K2H2SSe [Pm] was studied in WC, where its calculated E_gap equals 2.87 eV.
V2LuLaO8 [I-4m2] was studied in HSE06, where its calculated E_gap equals 4.62 eV.
In the lab, unstrained Cd0.75Zn0.25O (alloy, Fm-3m) shows an optical gap of 2.8 eV. Within r2SCAN+D3(BJ)-ATM, ordered Cd0.75Zn0.25O [P-43m] ((110)-plane biaxial strain: -0.5%) is found to have a calculated E_gap of 0.19 eV.
Au6PdCd [I4/mmm] (pressurized to 6 GPa) was studied in HSE06, where its calculated E_gap equals 0.00 eV.
CuPt2NiAl4 [Cmmm] was studied in HSE06, where its calculated E_gap equals 0.00 eV.
TaNb2 [C2/m] (+0.5% [100] uniaxial strain) was studied in HSE06, where its calculated E_gap equals 0.00 eV.
Cs2RbTlCl4 [I4/mmm] was studied in HSE06, where its calculated E_gap equals 4.94 eV.
ZnSr3 [P4/mmm] was studied in r2SCAN+rVV10, where its calculated E_gap equals 0.00 eV.
Al2GaSb3 [R3] was studied in DD-RSH-CAM, where its calculated E_gap equals 1.09 eV.
Within HSE06, InAlSb2 [P3m1] (+3% biaxial strain in the (11-20) plane) is found to have a calculated E_gap of 0.37 eV.
Within M06-2X, TiSi2C3 [P3m1] (pressurized to 10 GPa) is found to have a calculated E_gap of 3.83 eV.
Within r2SCAN+rVV10, AlIr2TiY [I-4m2] is found to have a calculated E_gap of 0.00 eV.